{"formula": "YInTe2", "sg": "C2/m", "xc": "r2SCAN + spin-orbit coupling", "r2SCAN gap with SOC [eV]": 0.72}
{"formula": "Cs₃LiO₇P₂", "sg": "C222₁", "xc": "r2SCAN + spin-orbit coupling", "r2SCAN gap with SOC [eV]": 5.50}
{"formula": "RbS₂Sb", "sg": "P1̄", "xc": "r2SCAN + spin-orbit coupling", "r2SCAN gap with SOC [eV]": 2.16}
{"formula": "C7H12NO5P", "sg": "P-1", "xc": "r2SCAN + spin-orbit coupling", "r2SCAN gap with SOC [eV]": 4.15}
{"formula": "AsIrTe", "sg": "P2₁3", "xc": "r2SCAN + spin-orbit coupling", "r2SCAN gap with SOC [eV]": 1.03}
{"formula": "Ag₂GeO₄Sr", "sg": "I222", "xc": "r2SCAN + spin-orbit coupling", "r2SCAN gap with SOC [eV]": 0.15}
{"formula": "Li2HfZrPt2Ga2", "sg": "P-4m2", "xc": "r2SCAN + spin-orbit coupling", "r2SCAN gap with SOC [eV]": 1.50}
{"formula": "K3La3ZrO8", "sg": "R-3m", "xc": "r2SCAN + spin-orbit coupling", "r2SCAN gap with SOC [eV]": 3.97}
{"formula": "C38H34N6", "sg": "P-1", "xc": "r2SCAN + spin-orbit coupling", "r2SCAN gap with SOC [eV]": 1.46}
{"formula": "Br₄HgNa₄", "sg": "I4/m", "xc": "r2SCAN + spin-orbit coupling", "r2SCAN gap with SOC [eV]": 4.45}
{"formula": "GePtSe", "sg": "Pca2₁", "xc": "r2SCAN + spin-orbit coupling", "r2SCAN gap with SOC [eV]": 0.60}
{"formula": "ordered Hg₀.₅Cd₀.₅Se", "sg": "Pmn2₁", "xc": "r2SCAN + spin-orbit coupling", "r2SCAN gap with SOC [eV]": 0.07}
{"formula": "wolframite-type MgMoO4", "sg": "P2/c", "xc": "r2SCAN + spin-orbit coupling", "r2SCAN gap with SOC [eV]": 2.91, "lab value": "MgMoO4 (C2/m): optical gap 4.97 eV (the energy at which the edge's Urbach tails converge, from 100 to 500 K, by optical absorption, on a single crystal)"}
{"formula": "C₆H₂PO₂F₅", "sg": "P2₁", "xc": "r2SCAN + spin-orbit coupling", "r2SCAN gap with SOC [eV]": 4.17}
{"formula": "In₂S₂SeSi", "sg": "P1̄", "xc": "r2SCAN + spin-orbit coupling", "r2SCAN gap with SOC [eV]": 1.43}
{"formula": "CsKGeF6", "sg": "P312", "xc": "r2SCAN + spin-orbit coupling", "r2SCAN gap with SOC [eV]": 6.89}
{"formula": "IrPTe", "sg": "Pca2₁", "xc": "r2SCAN + spin-orbit coupling", "r2SCAN gap with SOC [eV]": 0.87}
{"formula": "F₆O₄SnZr₃", "sg": "Fm3̄m", "xc": "r2SCAN + spin-orbit coupling", "r2SCAN gap with SOC [eV]": 2.54}
{"formula": "O₄SiSr₂", "sg": "P2₁/m", "xc": "r2SCAN + spin-orbit coupling", "r2SCAN gap with SOC [eV]": 5.26}
{"formula": "Se₃Tl₂", "sg": "C2/c", "xc": "r2SCAN + spin-orbit coupling", "r2SCAN gap with SOC [eV]": 0.74}
{"formula": "La₆O₅S₈Ti₂", "sg": "P2₁/m", "xc": "r2SCAN + spin-orbit coupling", "r2SCAN gap with SOC [eV]": 1.68}
{"formula": "MgSiSr", "sg": "Pnma", "xc": "r2SCAN + spin-orbit coupling", "r2SCAN gap with SOC [eV]": 0.24}
{"formula": "Al₄La₄O₁₅SrTi", "sg": "Pmma", "xc": "r2SCAN + spin-orbit coupling", "r2SCAN gap with SOC [eV]": 2.65}
{"formula": "AgCKO₃", "sg": "Pcca", "xc": "r2SCAN + spin-orbit coupling", "r2SCAN gap with SOC [eV]": 2.66}
{"formula": "CuRb₃Si₄", "sg": "Pmmn", "xc": "r2SCAN + spin-orbit coupling", "r2SCAN gap with SOC [eV]": 1.19}
{"formula": "CsI₃Zn", "sg": "Cmc2₁", "xc": "r2SCAN + spin-orbit coupling", "r2SCAN gap with SOC [eV]": 3.27}
{"formula": "O₅RbSbSr₂", "sg": "Immm", "xc": "r2SCAN + spin-orbit coupling", "r2SCAN gap with SOC [eV]": 3.25}
{"formula": "PdSe6Br2", "sg": "P-1", "xc": "r2SCAN + spin-orbit coupling", "r2SCAN gap with SOC [eV]": 0.93}
{"formula": "Br₆PoRb₂", "sg": "I4/m", "xc": "r2SCAN + spin-orbit coupling", "r2SCAN gap with SOC [eV]": 1.97}
{"formula": "Ge₂I₆Pb", "sg": "R3̄m", "xc": "r2SCAN + spin-orbit coupling", "r2SCAN gap with SOC [eV]": 1.95}
{"formula": "Al₄Co₂O₁₂Zn₃", "sg": "C2/m", "xc": "r2SCAN + spin-orbit coupling", "r2SCAN gap with SOC [eV]": 2.03}
{"formula": "CaH₅La", "sg": "I4₁md", "xc": "r2SCAN + spin-orbit coupling", "r2SCAN gap with SOC [eV]": 1.31}